DFT results

ruthenium diselenide [Pa-3, cubic] by DFT-LDA -> volume 17.6 Å³/atom; vs measured: volume 17.42 Å³/atom (diffraction)
SnSiGe2 [P-4m2, tetragonal] by PET-OMat-S (machine-learned potential) -> volume 25.7 Å³/atom